Simulation summary

(100)-oriented ZrTiSi2 surface (space group Pmn2_1), 9.2 Å thick film / PBEsol / workfunction: 3.75 eV
(010)-oriented CoTe2 surface (space group Pnnm), 15.5 Å thick film / r2SCAN / workfunction: 4.81 eV
(100)-oriented ZrRuNiSi2 surface (space group I-4m2), 5.8 Å thick film / r2SCAN+rVV10 / workfunction: 4.56 eV
Nb2As3P (space group Cm), (010) surface, 8.3 Å film / r2SCAN (remark: doubtful) / workfunction: 4.55 eV
ZrVS4, 2D sheet / PBE / workfunction: 5.89 eV
(10-11)-oriented SnP3 surface (space group R-3m), 10.9 Å thick film / PBE+D3 / workfunction: 4.25 eV
PtNiGe2 (space group Pmn21), (010) surface, 11.2 Å film / RPBE / workfunction: 4.38 eV
Zr2Ta3 (space group R-3m), (0001) surface, 14.6 Å film / RPBE / workfunction: 2.93 eV
hcp Au (space group P63/mmc), (0001) surface, 12.0 Å film / rSCAN / workfunction: 5.31 eV [lab value: Au (phase not stated): work function 5.2 eV (high vacuum, free of Hg or oil contamination)]
NiSi, (001)-oriented film, ~8 Å thick / WC / workfunction: 4.56 eV
(010)-oriented CoNiSi2 surface (space group Pmn2_1), 15.4 Å thick film / r2SCAN / workfunction: 5.00 eV
(001)-oriented PdAu4 surface (space group C2/m), 18.0 Å thick film / PBEsol / workfunction: 5.17 eV
AgCoO2 (space group R-3m), (11-20) surface, 4.3 Å film / PBEsol / workfunction: 4.65 eV
RhCo (space group P-6m2), (11-20) surface, 9.2 Å film / PBE / workfunction: 4.14 eV
(110)-oriented thortveitite-type Cu2P2O7 surface, 15.6 Å thick film / PBE / workfunction: 6.54 eV
(001)-oriented PdSi surface (space group P4/nmm), 10.1 Å thick film / r2SCAN / workfunction: 3.93 eV
(100)-oriented WGe2 surface (space group I4/mmm), 6.7 Å thick film / PBE / workfunction: 4.76 eV
(10-10)-oriented C14 Laves phase MgZn2 surface, 4.5 Å thick film / r2SCAN (remark: doubtful) / workfunction: 3.80 eV
(001)-oriented CrF2 surface (space group P2_1/c), 11.8 Å thick film / PBE / workfunction: 4.54 eV
(100)-oriented PtCu2 surface (space group I4/mmm), 5.5 Å thick film / r2SCAN / workfunction: 5.21 eV
1T-TaS2, 2D sheet, 1L / PBE+D3(BJ) / workfunction: 5.05 eV [lab value: TaS2 (P-3m1): work function 5.2 eV]
(11-20)-oriented CoCuSbAs surface (space group P3m1), 7.6 Å thick film / PBE / workfunction: 4.42 eV
Nb2AlC MAX phase (space group P63/mmc), (10-10) surface, 8.1 Å film / r2SCAN / workfunction: 4.19 eV
Nb, (111) film, about 8 Å thick / r2SCAN / workfunction: 3.72 eV
GaSe (space group P63/mmc), (10-10) surface, 13.1 Å film / LDA / workfunction: 5.10 eV [lab value: GaSe (P-6m2): work function 5.2 eV (ultraviolet photoemission in ultrahigh vacuum)]
Th2S3-type Ti2O3 (space group Pnma), (100) surface, 7.9 Å film / PBE / workfunction: 4.41 eV [lab value: Ti2O3 (R-3c): work function 3.9 eV (single crystal, (10-12) face, UHV cleaved)]
HfSSe, iodine-for-sulfur substitution in a sheet, 8.33% I-doped / RPBE (remark: doubtful) / workfunction: 4.72 eV
(0001)-oriented 4H-Ag surface (space group P6_3/mmc), 16.3 Å thick film / LDA (remark: doubtful: the k-mesh, or the interpolation on it, may be too coarse) / workfunction: 4.97 eV [lab value: Ag (Fm-3m): work function 4.6 eV (approximate)]
(11-20)-oriented WAlN2 surface (space group P3m1), 4.5 Å thick film / PBEsol / workfunction: 3.48 eV
(100)-oriented Pt2SnSi surface (space group Pmn2_1), 7.2 Å thick film / LDA / workfunction: 4.88 eV
Bi3SbSe3Te3, arsenic-for-selenium substitution (next to 3 Bi) in a sheet, 1 out of 6 / revPBE / workfunction: 5.29 eV
(001)-oriented C49-TiSi2 surface, 5.4 Å thick film / PBE / workfunction: 4.46 eV [lab value: TiSi2 (Fddd): work function 3.95 eV]